First-principles data

2H-tin disulfide (P3̄m1, #164), at 6 GPa / PBE+D3(BJ) / shear modulus (VRH average): 36.05 GPa / polycrystalline Young's modulus (Hill): 93.53 GPa / elastic stiffness constant C11: 163.8 GPa / elastic stiffness constant C12: 55.85 GPa / elastic stiffness constant C13: 51.16 GPa
In₂GaP₂As (I4̄m2, #119) / DFT-PBEsol / shear modulus (VRH average): 34.24 GPa / polycrystalline Young's modulus (Hill): 87.83 GPa / elastic stiffness constant C11: 120.0 GPa / elastic stiffness constant C12: 29.21 GPa / elastic stiffness constant C13: 52.14 GPa
RbKF₂ (P4/mmm, #123) / DFT-PBE / shear modulus (VRH average): 14.71 GPa / polycrystalline Young's modulus (Hill): 37.33 GPa / frequency of the highest optical mode at Γ in the computed cell: 196.9 1/cm / energy of mixing ΔE_mix (reference states: KF and RbF, both in space group Fm3̄m): 11.94 meV per atom / isotropic Poisson ratio (VRH): 0.269 / aggregate compressional wave velocity VP: 3.890 km s⁻¹
wurtzite boron phosphide / DFT-PBEsol / shear modulus (VRH average): 164.0 GPa / polycrystalline Young's modulus (Hill): 372.2 GPa / energy difference ΔE with respect to the zincblende phase: 9.46 meV per atom / isotropic Poisson ratio (VRH): 0.135 / HV (empirical estimate): 24.77 GPa [experiment: BP (F-43m): shear modulus = 136 GPa, Young's modulus = 362 GPa (polycrystal, nanoindentation), Poisson's ratio = 0.15 (polycrystal, derived from nanoindentation modulus and X-ray bulk modulus); BP (cubic, F-43m): Knoop hardness = 3200 kgf/mm² (298 K)]
Ba4Te3S (Pm-3m) / DFT-PBEsol / shear modulus (VRH average): 19.32 GPa / polycrystalline Young's modulus (Hill): 48.83 GPa / frequency of the highest optical mode at Γ in the computed cell: 119.1 1/cm / energy of mixing ΔE_mix (reference states: BaS and BaTe, both in space group Fm3̄m): 61.00 meV per atom / isotropic Poisson ratio (VRH): 0.264 / aggregate compressional wave velocity VP: 3.452 km s⁻¹
Ir₃Ag (P4/mmm, #123) / PET-OMAD-S (machine-learned potential) / shear modulus (VRH average): 129.6 GPa / polycrystalline Young's modulus (Hill): 332.8 GPa / elastic stiffness constant C11: 522.6 GPa / elastic stiffness constant C12: 126.8 GPa / elastic stiffness constant C13: 175.0 GPa / elastic stiffness constant C33: 340.7 GPa
YGaN2 (P3m1) / SevenNet-l3i5 (machine-learned potential) / shear modulus (VRH average): 31.41 GPa / polycrystalline Young's modulus (Hill): 86.92 GPa / elastic stiffness constant C11: 172.4 GPa / elastic stiffness constant C12: 85.68 GPa / elastic stiffness constant C13: 105.4 GPa / elastic stiffness constant C33: 186.8 GPa
gamma-magnesium silver antimonide / PET-OMAD-S (machine-learned potential) / shear modulus (VRH average): 15.25 GPa / polycrystalline Young's modulus (Hill): 42.26 GPa / elastic stiffness constant C11: 69.18 GPa / elastic stiffness constant C12: 58.21 GPa / elastic stiffness constant C44: 29.32 GPa / isotropic Poisson ratio (VRH): 0.386 [experiment: MgAgSb (I-4c2): Young's modulus = 55 GPa (polycrystal, nanostructure, indentation)]
lithium fluoride / DFT-PBEsol / shear modulus (VRH average): 52.39 GPa / polycrystalline Young's modulus (Hill): 126.8 GPa / elastic stiffness constant C11: 127.2 GPa / elastic stiffness constant C12: 45.67 GPa / elastic stiffness constant C44: 61.99 GPa / isotropic Poisson ratio (VRH): 0.210 [experiment: shear modulus = 46 GPa (polycrystal, 298 K), Young's modulus = 110 GPa, C11 = 111 GPa (cubic, single crystal, 298 K), C12 = 45.6 GPa (cubic, single crystal, 298 K), C44 = 63.6 GPa (single crystal, 298 K, adiabatic), Poisson's ratio = 0.215 (298 K, adiabatic, Hill average of single-crystal elastic constants, ultrasonic)]
NbRuRhCu (P4mm, #99) / PET-OMat-S (machine-learned potential) / shear modulus (VRH average): 71.17 GPa / polycrystalline Young's modulus (Hill): 191.8 GPa / elastic stiffness constant C11: 264.8 GPa / elastic stiffness constant C12: 207.8 GPa / elastic stiffness constant C13: 148.4 GPa / elastic stiffness constant C33: 346.2 GPa
3C-silicon carbide (F4̄3m, #216), +1.5% uniaxial strain along [111] / DFT-PBEsol / shear modulus (VRH average): 184.7 GPa / polycrystalline Young's modulus (Hill): 429.2 GPa / energy relative to the unstrained structure: 3.694 meV per atom / stress along the uniaxial loading direction (positive for tension): 7.809 GPa / isotropic Poisson ratio (VRH): 0.162 [experiment: unstrained SiC (F-43m): Young's modulus = 450 GPa (polycrystal, CVD, average of commercial grades), Poisson's ratio = 0.2 (chemical vapour deposited); unstrained SiC (β, ZnS type, F-43m): shear modulus = 168 GPa]
HgZnSSe (P3m1, #156) / DFT (LDA) / shear modulus (VRH average): 21.34 GPa / polycrystalline Young's modulus (Hill): 57.73 GPa / elastic stiffness constant C11: 86.21 GPa / elastic stiffness constant C12: 48.80 GPa / elastic stiffness constant C13: 48.68 GPa / elastic stiffness constant C33: 132.4 GPa
BaSrF₄ (P4/mmm, #123) / PET-OMAD-S (machine-learned potential) / shear modulus (VRH average): 26.82 GPa / polycrystalline Young's modulus (Hill): 70.62 GPa / frequency of the highest optical mode at Γ in the computed cell: 333.2 1/cm / energy of mixing ΔE_mix (reference states: SrF₂ and BaF₂, both in space group Fm3̄m): 15.19 meV per atom / isotropic Poisson ratio (VRH): 0.317 / aggregate compressional wave velocity VP: 4.601 km s⁻¹
cubic zinc sulfide / DFT-PBEsol / shear modulus (VRH average): 34.95 GPa / polycrystalline Young's modulus (Hill): 91.39 GPa / elastic stiffness constant C11: 107.2 GPa / elastic stiffness constant C12: 64.95 GPa / elastic stiffness constant C44: 48.99 GPa [experiment: shear modulus = 31.2 GPa (β), Young's modulus = 75 GPa (zincblende), C11 = 102.9 GPa (sphalerite, single crystal), C12 = 62.7 GPa (zinc blende), C44 = 46 GPa (cubic)]
ilmenite-type magnesium metasilicate, at 3 GPa / DFT-PBEsol / shear modulus (VRH average): 130.9 GPa / polycrystalline Young's modulus (Hill): 326.8 GPa / elastic stiffness constant C11: 455.9 GPa / elastic stiffness constant C12: 157.0 GPa / elastic stiffness constant C13: 92.38 GPa [experiment: MgSiO3 (R-3) at ambient pressure: C11 = 457 GPa (single crystal, Brillouin spectroscopy at room conditions), C13 = 78 GPa (single crystal, Brillouin spectroscopy at room conditions); MgSiO3 (akimotoite, R-3) at ambient pressure: shear modulus = 132 GPa; MgSiO3 (ilmenite, R-3) at ambient pressure: C12 = 168 GPa (single crystal); MgSiO3 (phase not stated) at ambient pressure: Young's modulus = 90 GPa (ceramic)]
Mg₄Rh₃Au (Im3̄m, #229) / PET-OMAD-S (machine-learned potential) / shear modulus (VRH average): 52.86 GPa / polycrystalline Young's modulus (Hill): 137.6 GPa / frequency of the highest optical mode at Γ in the computed cell: 327.1 1/cm / energy of mixing ΔE_mix (reference states: MgRh and MgAu, both in space group Pm3̄m): -35.03 meV per atom / isotropic Poisson ratio (VRH): 0.302 / aggregate compressional wave velocity VP: 4.736 km s⁻¹
CaGaSiH (P3m1, #156), +1.5% biaxial strain in the (0001) plane / DFT-PBEsol / shear modulus (VRH average): 42.64 GPa / polycrystalline Young's modulus (Hill): 101.1 GPa / elastic stiffness constant C11: 147.7 GPa / elastic stiffness constant C12: 38.71 GPa / elastic stiffness constant C13: 21.90 GPa / elastic stiffness constant C33: 64.68 GPa
zinc selenide / DFT-PBEsol / shear modulus (VRH average): 29.07 GPa / polycrystalline Young's modulus (Hill): 75.97 GPa / elastic stiffness constant C11: 89.87 GPa / elastic stiffness constant C12: 53.30 GPa / elastic stiffness constant C44: 39.67 GPa / isotropic Poisson ratio (VRH): 0.307 [experiment: shear modulus = 29.1 GPa, Young's modulus = 67.3 GPa (zinc blende), C11 = 81 GPa (cubic, 293 K), C12 = 48.8 GPa (298 K), C44 = 40.7 GPa (cubic, single crystal, 298 K), Poisson's ratio = 0.28 (zinc blende)]
LuBi₂O₄Br (P4/mmm, #123) / PET-OMAD-S (machine-learned potential) / shear modulus (VRH average): 46.20 GPa / polycrystalline Young's modulus (Hill): 116.2 GPa / elastic stiffness constant C11: 185.5 GPa / elastic stiffness constant C12: 92.74 GPa / elastic stiffness constant C13: 31.06 GPa / elastic stiffness constant C33: 98.85 GPa
rhodium ditelluride (Pa3̄, #205) / PET-OMAD-S (machine-learned potential) / shear modulus (VRH average): 46.59 GPa / polycrystalline Young's modulus (Hill): 122.1 GPa / elastic stiffness constant C11: 174.7 GPa / elastic stiffness constant C12: 73.23 GPa / elastic stiffness constant C44: 44.02 GPa / isotropic Poisson ratio (VRH): 0.310
GaAl₃As₄ (P4̄m2, #115) / PET-OMAD-S (machine-learned potential) / shear modulus (VRH average): 36.53 GPa / polycrystalline Young's modulus (Hill): 92.62 GPa / elastic stiffness constant C11: 123.2 GPa / elastic stiffness constant C12: 25.92 GPa / elastic stiffness constant C13: 50.28 GPa / elastic stiffness constant C33: 98.48 GPa
HfZrN₂ (R3m, #160) / PET-OMat-S (machine-learned potential) / shear modulus (VRH average): 74.25 GPa / polycrystalline Young's modulus (Hill): 195.8 GPa / elastic stiffness constant C11: 290.6 GPa / elastic stiffness constant C12: 129.1 GPa / elastic stiffness constant C13: 118.9 GPa / elastic stiffness constant C33: 301.0 GPa
HfMoSi₄ (P4/mmm, #123) / MACE-MPA-0 (machine-learned potential) / shear modulus (VRH average): 128.5 GPa / polycrystalline Young's modulus (Hill): 311.0 GPa / elastic stiffness constant C11: 327.9 GPa / elastic stiffness constant C12: 136.2 GPa / elastic stiffness constant C13: 75.12 GPa / elastic stiffness constant C33: 381.5 GPa
HfTi₃H₈ (I4/mmm, #139) / PET-OMAD-S (machine-learned potential) (remark: doubtful: it relaxed to a cell whose proportions differ from the given one's by over 8%) / shear modulus (VRH average): 17.69 GPa / polycrystalline Young's modulus (Hill): 51.04 GPa / elastic stiffness constant C11: 155.8 GPa / elastic stiffness constant C12: 147.5 GPa / elastic stiffness constant C13: 140.6 GPa / elastic stiffness constant C33: 165.0 GPa
silver tantalate (R3̄c, #167) / DFT-PBEsol / shear modulus (VRH average): 71.69 GPa / polycrystalline Young's modulus (Hill): 192.0 GPa / frequency of the highest optical mode at Γ in the computed cell: 903.8 1/cm / isotropic Poisson ratio (VRH): 0.339 / aggregate compressional wave velocity VP: 5.611 km s⁻¹ / isotropic aggregate VS: 2.769 km s⁻¹
ZrVC2 (R3m) / MACE-MPA-0 (machine-learned potential) / shear modulus (VRH average): 51.68 GPa / polycrystalline Young's modulus (Hill): 141.5 GPa / elastic stiffness constant C11: 250.2 GPa / elastic stiffness constant C12: 152.7 GPa / elastic stiffness constant C13: 128.4 GPa / elastic stiffness constant C33: 308.7 GPa
TaTiMo (P3m1, #156) / PET-OMat-S (machine-learned potential) / shear modulus (VRH average): 49.46 GPa / polycrystalline Young's modulus (Hill): 135.5 GPa / elastic stiffness constant C11: 231.8 GPa / elastic stiffness constant C12: 155.7 GPa / elastic stiffness constant C13: 136.9 GPa / elastic stiffness constant C33: 236.0 GPa
Mg₄Ag₃PdSb₄ (P4̄3m, #215) / DFT-PBEsol / shear modulus (VRH average): 28.55 GPa / polycrystalline Young's modulus (Hill): 75.69 GPa / frequency of the highest optical mode at Γ in the computed cell: 222.4 1/cm / energy of mixing ΔE_mix (reference states: MgPdSb and MgAgSb, both in space group F4̄3m): -16.17 meV per atom / isotropic Poisson ratio (VRH): 0.326 / aggregate compressional wave velocity VP: 4.156 km s⁻¹
Al₂GaN₃ (I4/mmm, #139) / DFT-PBEsol / shear modulus (VRH average): 195.6 GPa / polycrystalline Young's modulus (Hill): 466.6 GPa / elastic stiffness constant C11: 569.4 GPa / elastic stiffness constant C12: 21.02 GPa / elastic stiffness constant C13: 172.5 GPa
ScAl₃N₄ (Pm3̄m, #221) / PET-OMAD-S (machine-learned potential) / shear modulus (VRH average): 196.5 GPa / polycrystalline Young's modulus (Hill): 466.6 GPa / frequency of the highest optical mode at Γ in the computed cell: 715.0 1/cm / energy of mixing ΔE_mix (reference states: ScN and AlN, both in space group Fm3̄m): 158.0 meV per atom / isotropic Poisson ratio (VRH): 0.187 / aggregate compressional wave velocity VP: 11.14 km s⁻¹
Pb2SnS3 (P-3m1) / PET-OMAD-S (machine-learned potential) / shear modulus (VRH average): 25.35 GPa / polycrystalline Young's modulus (Hill): 65.58 GPa / elastic stiffness constant C11: 86.52 GPa / elastic stiffness constant C12: 27.68 GPa / elastic stiffness constant C13: 44.59 GPa / elastic stiffness constant C33: 68.99 GPa
trigonal yttrium oxyfluoride / PET-OMAD-S (machine-learned potential) / shear modulus (VRH average): 61.79 GPa / polycrystalline Young's modulus (Hill): 161.2 GPa / elastic stiffness constant C11: 226.5 GPa / elastic stiffness constant C12: 95.49 GPa / elastic stiffness constant C13: 99.42 GPa / elastic stiffness constant C33: 194.6 GPa